PBE run on indium aluminum gallium nitride (In3AlGa2N6) in P31m, (10-10)-oriented surface, thickness t = 15.2 Å finished: ionization potential (IP) = 5.27 eV
PBE+D3(BJ) run on Sn3SeS5 in R3, 2D form, 1-layer-thick film (remark: doubtful) finished: ionization potential (IP) = 6.64 eV
PBEsol run on titanium oxide (TiO2), thin film exposing the (101) face, thickness ≈ 10 Å finished: ionization potential (IP) = 6.75 eV
PBE+D3(BJ) run on zirconium molybdenum oxide (ZrMo2O8) in P-3m1, 2D form, 2-layer stack finished: ionization potential (IP) = 8.82 eV
HSE06@PBE run on cesium iodide (CsI3) in Pnma, (001)-oriented surface, thickness t = 10.1 Å finished: ionization potential (IP) = 6.55 eV
PBE run on wurtzite AlN (10-10) surface, thickness t = 8.1 Å finished: ionization potential (IP) = 5.62 eV [measured: AlN (P63mc): ionisation energy 9.5 eV (air-exposed epitaxial film, unchanged after sputter and anneal, synchrotron ARUPS)]
HSEsol run on RbInTe2, (101) film, about 8 Å thick, with Cs for the outermost Rb finished: ionization potential (IP) = 4.97 eV
LDA run on MoSTe in Cm, 2D form, 3-layer stack (remark: doubtful) finished: ionization potential (IP) = 5.59 eV
WC run on LiAg2Br3 in Cmmm, (010) surface, 8.4 Å film finished: ionization potential (IP) = 5.03 eV
PBE0@PBE run on cadmium zinc telluride (CdZnTe2) in R3m, (11-20)-oriented surface, thickness t = 6.6 Å finished: ionization potential (IP) = 6.07 eV
revPBE run on indium gallium selenide (InGa5Se6), 2D form (remark: doubtful) finished: ionization potential (IP) = 5.65 eV
HSE06@PBE run on gallium aluminum phosphide (Ga2AlP3) in I-4m2, (100)-oriented surface, thickness t = 3.9 Å finished: ionization potential (IP) = 6.22 eV
LDA run on zirconium tin sulfide (ZrSnS4) in P2/m, 2D form, 2-layer stack finished: ionization potential (IP) = 6.71 eV
LDA run on tetragonal HfO2 (100) surface, thickness t = 3.6 Å finished: ionization potential (IP) = 6.49 eV
PBE0@PBE run on brucite MgH2O2, 2D form, 3-layer stack finished: ionization potential (IP) = 6.19 eV
LDA run on 2H-WS2 in P6_3/mmc, 2D form, 2-layer stack finished: ionization potential (IP) = 5.50 eV [measured: WS2 (R3m): ionisation energy 5.74 eV (film, 1 layer)]
PBE+D3 run on rhombohedral Bi2Se3, 2D form, 1-layer-thick film finished: ionization potential (IP) = 6.01 eV
HSE06@PBE run on PbSnSeS, 2D form (remark: doubtful) finished: ionization potential (IP) = 4.20 eV
PBE run on indium gallium oxide (InGaO3) in R-3, (0001)-oriented surface, thickness t = 19.1 Å finished: ionization potential (IP) = 6.13 eV
PBE run on GeSiCSn in R3m, (11-20) surface, 3.7 Å film finished: ionization potential (IP) = 5.03 eV
HSE06 run on 4H-SnS2 in P6_3mc, 2D form, 2-layer stack finished: ionization potential (IP) = 7.31 eV [measured: SnS2 (P-3m1): ionisation energy 6.44 eV (single crystal, 300 K, slight surface contamination, possible band bending, XPS)]
RPBE run on GaBP2 (11-20) surface in P3m1, thickness t = 5.2 Å finished: ionization potential (IP) = 5.21 eV
PBEsol run on B2NP (11-20) surface in R3m, thickness t = 7.2 Å finished: ionization potential (IP) = 5.03 eV
PBE0@PBE run on GaPO4 (100) surface in I-4, thickness t = 7.4 Å finished: ionization potential (IP) = 10.33 eV